Simulation summary

According to vdW-DF, Hf2Ti2VN5 (space group Imm2) (remark: doubtful) has a largest atomic spin magnetic moment of 1.165 μB.

At the revTPSS level, Sb2RuAlO6 (space group C2/m) (at 12 GPa) (remark: doubtful) shows a largest atomic spin magnetic moment of 0.570 μB.

According to PBE+U, EuLu2O4 (space group Pnma) has a largest atomic spin magnetic moment of 6.730 μB.

At the PBE+U level, SrGdFe4O7 (space group P21) shows a largest atomic spin magnetic moment of 6.850 μB.

At the r2SCAN level, Cr4OS3Cl4 (space group Pmm2) shows a largest atomic spin magnetic moment of 3.087 μB.

At the PBE+U level, SrMn2P2O10 (space group Fddd) shows a largest atomic spin magnetic moment of 3.720 μB.

According to WC, LiFeCl4 (space group Cmmm) (remark: not the ground state) has a largest atomic spin magnetic moment of 3.699 μB.

At the PBE+D2 level, Mn2STe (space group P-6m2) shows a largest atomic spin magnetic moment of 3.889 μB.

At the PBEsol level, Mn2SiTeO7 (space group Cm) (-2.4% (001) biaxial strain, out-of-plane dimension fixed) shows a largest atomic spin magnetic moment of 3.629 μB, a strain energy per atom of 10.49 meV per atom and a mean in-plane stress (negative in compression) of -5.922 GPa.

In the lab, unstrained CuAlCr4S8 (F-43m) shows an ordered moment of 2.2 μB (for Cr, 2 K, powder neutron diffraction). According to PBE0, CuAlCr4S8 (space group F-43m) (biaxial ε∥ = -1.5%, (001) plane) has a largest atomic spin magnetic moment of 2.808 μB.

At the PBE+U level, KAlV3O8 (space group Cm) shows a largest atomic spin magnetic moment of 1.080 μB.

At the PBE level, Fe4Co8Ga3Si (space group R-3m) shows a largest atomic spin magnetic moment of 2.830 μB.